{"formula": "CuTaS3", "sg": "#62", "case": "+1% isotropic strain within the (001) plane", "xc": "HSE06", "calculated minimum direct energy gap [eV]": 1.144, "lab value": "unstrained CuTaS3 (Pnma): band gap = 1.24 eV (photoluminescence)"}
{"formula": "PtNiTe2", "sg": "#160", "case": "under biaxial strain of +1% in the (0001) plane, other dimensions fixed", "xc": "LDA", "density of electronic states g(E) within roughly 0.2 eV on either side of the Fermi level [states/eV per atom]": 0.511, "average Fermi velocity [10⁵ m/s]": 6.823, "E_strained − E_unstrained [meV per atom]": 2.742, "mean in-plane stress (negative in compression) [GPa]": 2.164}
{"formula": "K2ClBr", "sg": "#166", "case": "-0.8% isotropic strain within the (0001) plane", "xc": "PBE", "lattice strain perpendicular to the (0001) planes [%]": 0.764}
{"formula": "NbMo3S8", "sg": "#44", "case": "+2.4% isotropic strain within the (010) plane", "xc": "PBE+D3(BJ)", "mean atomic volume [A^3/atom]": 18.3}
{"formula": "In2TeSe", "sg": "#187", "case": "under biaxial strain of +4.5% in the (0001) plane, other dimensions fixed", "xc": "r2SCAN+D3(BJ)", "E_strained − E_unstrained [meV per atom]": 29.72, "mean in-plane stress (negative in compression) [GPa]": 2.936}
{"formula": "SnGeSi2O8", "sg": "#6", "xc": "PBEsol", "incompressibility [GPa]": 246}
{"formula": "CoNiSi4", "sg": "R-3m", "case": "-2.4% biaxial strain in the (0001) plane", "xc": "PET-MAD-S 1.6 (machine-learned potential)", "E_strained − E_unstrained [meV per atom]": 16.34, "mean in-plane stress (negative in compression) [GPa]": -8.998}
{"formula": "CoIrPAs", "sg": "#25", "xc": "TPSS", "density of electronic states g(E) within roughly 0.2 eV on either side of the Fermi level [states/eV per atom]": 0.591}
{"formula": "GaBSb2", "sg": "P-4m2", "case": "at 4 GPa", "xc": "PBE", "mean atomic volume [A^3/atom]": 22.5}
{"formula": "Ge3Si", "sg": "R3m", "case": "-2.25% biaxial strain in the (0001) plane, other dimensions held", "xc": "PBE0@PBE", "calculated minimum direct energy gap [eV]": 1.949}
{"formula": "chalcopyrite CuGaSe2", "case": "+1.6% isotropic strain within the (001) plane", "xc": "PBEsol", "E_strained − E_unstrained [meV per atom]": 2.717, "mean in-plane stress (negative in compression) [GPa]": 1.287}
{"formula": "white tin (Sn)", "case": "+1.5% isotropic strain within the (001) plane", "xc": "PBE", "mean atomic volume [A^3/atom]": 28.9, "lab value": "unstrained Sn (I41/amd): volume = 27.06 Å³/atom (298 K, diffraction)"}
{"formula": "Pt2RhCu9", "sg": "#123", "xc": "PW91", "mean atomic volume [A^3/atom]": 12.8}
{"formula": "Bi2RuAlO6", "sg": "R-3", "xc": "RPBE", "remark": "doubtful: it includes the strain energy of another functional's geometry", "formation enthalpy [eV/atom]": -1.24}
{"formula": "Y2Sc2InN5", "sg": "R3m", "case": "+1% biaxial strain in the (0001) plane", "xc": "PBEsol", "mean atomic volume [A^3/atom]": 12.9}
{"formula": "Zr4TiN5", "sg": "#166", "xc": "r²SCAN", "density of electronic states g(E) within roughly 0.2 eV on either side of the Fermi level [states/eV per atom]": 0.346}
{"formula": "Ag2ZnO2", "sg": "#14", "case": "at the lattice parameters of Na2ZnO2", "xc": "HSE06", "calculated energy gap [eV]": 0.37}
{"formula": "WMoRh6", "sg": "#187", "xc": "MACE-MPA-0 (machine-learned potential)", "softest optical mode frequency at q = 0 (negative if unstable) [cm^-1]": 103.6}
{"formula": "GeTiO4", "sg": "#65", "xc": "GW (G0W0 from PBE)", "calculated minimum direct energy gap [eV]": 2.629}
{"formula": "ZrTa7C8", "sg": "#10", "case": "at 7.5 gigapascals", "xc": "PBEsol", "calculated energy gap [eV]": 0.00}
{"formula": "Co4GeSi3", "sg": "#6", "case": "at the lattice parameters of Pt4GeSi3", "xc": "PBEsol", "density of electronic states g(E) within roughly 0.2 eV on either side of the Fermi level [states/eV per atom]": 0.844}
{"formula": "Sn2GeSiO8", "sg": "#6", "case": "+0.75% isotropic strain within the (001) plane", "xc": "GW (G0W0 from PBE)", "calculated energy gap [eV]": 3.21}
{"formula": "CaFe4Sb12 skutterudite", "xc": "r²SCAN", "remark": "doubtful: it includes the strain energy of another functional's geometry", "formation enthalpy [eV/atom]": -0.07}
{"formula": "MgSnH3", "sg": "#63", "case": "at 6 gigapascals", "xc": "PBE", "density of electronic states g(E) within roughly 0.2 eV on either side of the Fermi level [states/eV per atom]": 0.162}